When Si3N4 (amorphous) is measured, the electron affinity is 2.1 eV. r2SCAN predicts that the (0001) surface of β-Si3N4 (5.8 Å thick) has an electron affinity of 3.64 eV.

PET-OMat-S (machine-learned potential) gives the (11-20) surface of delafossite PdCoO2 (7.0 Å thick) a γ_surf of 1.25 J m-2.

PBEsol gives NiRhCuAl (Pmm2) a transverse sound velocity vt of the polycrystalline aggregate of 2.817 km/s and a Debye temperature from elastic wave velocities of 409.1 K.

LDA gives neutral molybdenum on the tungsten site in WMo2Si6 (C222) (36-site supercell) an average outward displacement of the defect's nearest neighbors of -0.004 Å and a displacement d_max of the most displaced host atom of 0.007 Å.

r2SCAN gives an arsenic dopant on an oxygen site in SrCaO2 (R-3m) (1 in every 14 substituted) an a-axis lattice constant of 3.613 Å, a unit-cell edge length c of 17.52 Å, an average distance from the dopant site to its 6 nearest neighbors of 2.800 Å and a change in cell volume per atom of 6.218 %.

PBE predicts that the (001) surface of CuSe2 (Pa-3) (9.1 Å thick) has a DOS within ~0.2 eV of EF of 0.670 states/eV per atom.

In experiments on bulk Ga2PAs (alloy, F-43m), the band gap is 2.0 eV (300 K). PBE gives the (11-20) surface of CuPt-ordered Ga2PAs (R3m) (5.8 Å thick) a calculated band gap of 0.22 eV.

PBEsol gives the (11-20) surface of YInTeSe (R3m) (4.2 Å thick) an ionization potential (IP) of 5.01 eV.

PBE gives a gallium dopant on a zinc site (site 1 of 2) in MgZnO2 (C2/m) (1 in every 9 substituted) an a-axis lattice constant of 13.31 Å, a cell parameter along the b axis of 3.056 Å, a unit-cell edge length c of 6.086 Å, an average distance from the dopant site to its 6 nearest neighbors of 2.085 Å and a change in cell volume per atom of 1.454 %.

LDA gives the (100) surface of GaAlN2 (P-4m2) (7.9 Å thick) a calculated band gap of 1.79 eV.

PBEsol gives a silicon dopant on an arsenic site (next to 6 Zr) in ZrTiAs2 (P-6m2) (1 in every 16 substituted) an a-axis lattice constant of 3.693 Å, a unit-cell edge length c of 12.40 Å, an average distance from the dopant site to its 6 nearest neighbors of 2.730 Å and a change in cell volume per atom of -0.002 %.

PET-OMAD-S (machine-learned potential) gives Sc4InAl2N7 (Cm) a volume per atom of 10.6 Å³ per atom.

LDA gives HfTeSe (P3m1) a DOS within ~0.4 eV of EF of 0.235 states/eV per atom.

r2SCAN+rVV10 gives the (100) surface of RuCuAl4 (I422) (11.9 Å film) (remark: doubtful: it includes the strain energy of another functional's geometry) a γ_surf of 1.93 J m-2.

PBE predicts that HfMoP2 (Imm2) has an a-axis lattice constant of 3.262 Å, a cell parameter along the b axis of 3.425 Å, a unit-cell edge length c of 11.59 Å, a volumetric mass density of 8.630 g/cm³, a mean nearest-neighbour distance of 2.508 Å and a shortest interatomic distance of 2.451 Å.

HSE06@PBE predicts that a silicon dopant on a boron site (site 1 of 2) in BN (P3m1) (1-in-18 doping, with +1% equibiaxial strain parallel to (0001)) has a calculated HOMO-LUMO energy gap ΔEHL of 2.237 eV, a net spin magnetisation per cell of 1 Bohr magnetons and a max. atomic spin moment ms of 0.270 Bohr magnetons.